Calculated properties

Mn7OF18 (space group P-1) by r2SCAN+U+rVV10 => mass density 2.42 g/cc, energy relative to competing phases 187 meV per atom
Al2RuVO6 (space group C2) by r2SCAN+U => heat of formation -2.58 eV/atom
Y4InAl3 (space group P4/mmm) by r2SCAN => cell volume per atom 24.1 Å³ per atom
Be4SiN4 (space group P63mc) by r2SCAN => magnetic moment 0.00 Bohr magnetons per atom
potassium cobalt formate (space group C2/c) by r2SCAN+U => theoretical energy band gap 3.64 eV
BaAu2GeS4 (space group Pban) by r2SCAN => magnetic moment 0.00 Bohr magnetons per atom
CoCrF7 (space group I4/m) by r2SCAN+U+rVV10 => mass density 3.79 g/cc, energy relative to competing phases 24 meV per atom
Sr3IrO5 (space group P-1) by r2SCAN => heat of formation -2.36 eV/atom
V4AlC4 (space group I4/m), (110) facet by PBEsol => surface energy 2.03 J/m2
Be7B2C3 (space group R3m) by HSE06 => theoretical energy band gap 1.27 eV
K5Ag6TbCu2F32 (space group P2), (11-1) facet by r2SCAN => surface energy 0.29 J/m2
Tb2OI2 (space group R-3m) by rev-vdW-DF2 (remark: 4f moments left out) => magnetic moment 0.00 Bohr magnetons per atom
NaBeNi4Al6O18 (space group P21/m) by r2SCAN => energy of the lowest non-ferromagnetic order relative to the ferromagnetic state -42.8 meV per magnetic atom
AlVO3 (space group R-3) by r2SCAN+DMFT on the frontier bands at 600 K, paramagnetic => frontier-band DMFT gap in the paramagnetic phase 2.8 eV, persistent local magnetic moment (frontier-band DMFT) 2 μB
Fe2ScO2F5 (space group P21/c) by r2SCAN+U => mass density 3.87 g/cc, energy relative to competing phases 58 meV per atom
Al2Se3 (space group R-3c) by r2SCAN => heat of formation -0.92 eV/atom; vs lab value: Al2Se3 (phase not stated): formation enthalpy = -540 kJ/mol (298 K)
Y2Ge3N4 (space group P-4m2) by r2SCAN => cell volume per atom 15.1 Å³ per atom
Y2Cu2O5 (space group Pbam) by r2SCAN+U => maximum local moment m_max 0.61 μB, volume magnetization μ_0M 0.00 T, energy of the lowest non-ferromagnetic order relative to the ferromagnetic state -115 meV per magnetic atom
Fe2Ga3Al5 (space group Fmm2) by r2SCAN => magnetic moment 0.00 Bohr magnetons per atom
LaAl (space group Cmcm) by r2SCAN (remark: the magnetic order is undecided) => magnetic moment 0.07 Bohr magnetons per atom
La2Cu3O6 (space group Cmm2) by r2SCAN+U+rVV10 => cell volume per atom 14.4 Å³ per atom
CoWO3(SeO4) (space group P-1) by r2SCAN+U+rVV10 => mass density 5.05 g/cc, energy relative to competing phases 120 meV per atom
Ni3TiO5 (space group P3) by r2SCAN+U => heat of formation -1.88 eV/atom
CaCu3O4 (space group P2/m) by r2SCAN+U => maximum local moment m_max 0.63 μB, volume magnetization μ_0M 0.00 T, energy of the lowest non-ferromagnetic order relative to the ferromagnetic state -21.1 meV per magnetic atom
Sr2Au2SbAs (space group Pmmn) by HSE06 with spin-orbit coupling => bandgap calculated using HSE06 with SOC 0.00 eV, signed inversion gap at the HSE06 level (positive if normal, negative if inverted) -0.28 eV
α-dicobalt silicide, compare: mixture by LDA => V_0 (LDA) 9.98 Å³ per atom, LDA-calculated formation enthalpy ΔH_f at 0 K -0.584 eV/atom, maximum local magnetic moment (LDA) 0.19 μB; vs lab value: volume = 10.89 Å³/atom (diffraction), formation enthalpy = -115.9 kJ/mol, or -0.4004 eV/atom (298 K)
Rh2MnSi (space group Fm-3m), (111) facet by r2SCAN+rVV10 => surface energy 2.34 J/m2
Mg5VO6 (space group C2/m) by HSE06 => theoretical smallest direct band-gap energy E_g,dir 3.33 eV
Mn2VTe5 (space group C2/c) by r2SCAN+rVV10 => cell volume per atom 25.8 Å³ per atom
copper monotelluride (space group P-3m1), no spin by r2SCAN+rVV10 => cell volume per atom 23.5 Å³ per atom; vs lab value: CuTe (Pmmn): volume = 22.45 Å³/atom (diffraction)
In3W2O10 (space group I222) by r2SCAN => cell volume per atom 13.0 Å³ per atom
Cs4TeS (space group P4/mmm) by r2SCAN => rigidity modulus 5 GPa, elastic modulus 13 GPa